Computed values

We ran MS-B86bl on Cu2ScAlO4 (space group R-3m) and found that its computed band gap is 1.98 eV.
We ran HSE06@PBE on a nanosheet of tin disulfide (SnS₂) (+1% biaxial strain in its plane) and found that its computed band gap is 2.45 eV.
We ran DFT (LDA) on SnSb₆Te₁₀ (space group R3̄m, rhombohedral) (remark: doubtful: it includes the strain energy of another functional's geometry) and found that its formation energy is -0.13 eV per atom.
When Fe₃Ni₅ (space group R3̄m, rhombohedral) (-0.8% biaxial strain in the (0001) plane) is calculated with DFT-PBEsol, the volume is 10.5 Å³ per atom.
When AgCu₂SbSe₄ (space group I4̄2m, tetragonal) is calculated with DFT-r2SCAN, the computed band gap is 0.00 eV.
We ran HSE12s on Hf₃C₂Sb (space group P6₃/mmc, hexagonal) (+1.5% biaxial strain in the (0001) plane) and found that its computed band gap is 0.00 eV.
When CoAg₅ (space group P4/mmm, tetragonal) is calculated with MACE-MPA-0 (machine-learned potential) (remark: without LO-TO splitting), the highest zone-center phonon is 170 cm⁻¹.
When β-cristobalite silica (space group I4̄2d, tetragonal) (+1.2% biaxial strain in the (100) plane) is calculated with DFT-r2SCAN (remark: doubtful: two programs disagree under PBEsol), the hole mass (harmonic mean over directions) is 2.831 m_e.
When Cs₂InF₅ (space group P4/mmm, tetragonal) is calculated with GAM, the lowest optical phonon at the zone centre (negative if imaginary) is 40.61 cm⁻¹.
When TiCo2Al2 (space group R3m) is calculated with DFT-r2SCAN, the computed band gap is 0.00 eV.
When La4SnTe4 (space group C2/m) is calculated with PET-OMAD-S (machine-learned potential), the volume is 38.4 Å³ per atom.
When KAgCl₃ (space group R3̄c, rhombohedral) (started as R-3c) is calculated with vdW-DF-C09, the volume is 25.2 Å³ per atom.
We ran DFT-HSE06 on Hf₂RuAl₃ (space group P6₃/mmc, hexagonal) (+3.6% uniaxial strain along [11-20]) and found that its density of states within about 0.4 eV of the Fermi level is 0.529 states/eV per atom, its energy relative to the unstrained cell is 12.33 meV/atom and its uniaxial stress, positive in tension is 6.761 GPa.
We ran rev-vdW-DF2 on Mo₂GeSe₆ (space group C2/m, monoclinic) and found that its formation energy is -0.44 eV per atom.
When S (space group P21/c) (+2% biaxial strain in the (010) plane) is calculated with rev-vdW-DF2, the volume is 24.4 Å³ per atom. In the lab, unstrained S (P21/c) shows a volume of 26.50 Å³/atom (diffraction).
When LiVPtZn (space group F4̄3m, cubic) is calculated with DFT-HSE06 (remark: doubtful: a missing or small moment may come from starting with too little spin, or none), the bulk modulus is 156 GPa.
When Ti₃Co₂Au₃ (space group P6̄2m, hexagonal) (+3.38% shear strain between [11-20] and [0001]) is calculated with r2SCAN-L, the density of states within about 0.2 eV of the Fermi level is 0.734 states/eV per atom.
When Sc4Ag2ZnAl (space group R-3m) is calculated with DFT-PBEsol, the elastic constant C33 is 170.4 GPa, the elastic constant C44 is 30.81 GPa, the Poisson's ratio (Hill average) is 0.325, the longitudinal speed of sound in a polycrystal is 5.013 km/s, the transverse speed of sound in a polycrystal is 2.551 km/s and the elastic Debye temperature is 318.6 K.
We ran PET-OMat-S (machine-learned potential) on Ru2CoPt4Al (space group P4/mmm) (remark: not the ground state) and found that its elastic constant C44 is 118.4 GPa, its Poisson's ratio (Hill average) is 0.302, its longitudinal speed of sound in a polycrystal is 4.793 km/s, its transverse speed of sound in a polycrystal is 2.551 km/s and its elastic Debye temperature is 349.0 K.
When Ti6RuCu (space group I4/mmm) is calculated with PET-MAD-S 1.6 (machine-learned potential) (remark: without LO-TO splitting), the highest zone-center phonon is 257 cm⁻¹.
When W₆IrRh (space group Pm3̄, cubic) is calculated with AM05, the volume is 15.0 Å³ per atom.
When cubic lanthanum gallate is calculated with r2SCAN+D3(BJ), the formation energy is -3.03 eV per atom.
We ran DFT-PBEsol on LuCr₄Cu₃O₁₂ (space group Im3̄, cubic) and found that its lowest optical phonon at the zone centre (negative if imaginary) is 63.44 cm⁻¹.
When SrBi3Fe3TiO12 (space group R3) is calculated with BEEF-vdW (remark: doubtful: the gap is so narrow that the bands may be crossed or inverted), the computed band gap is 0.02 eV.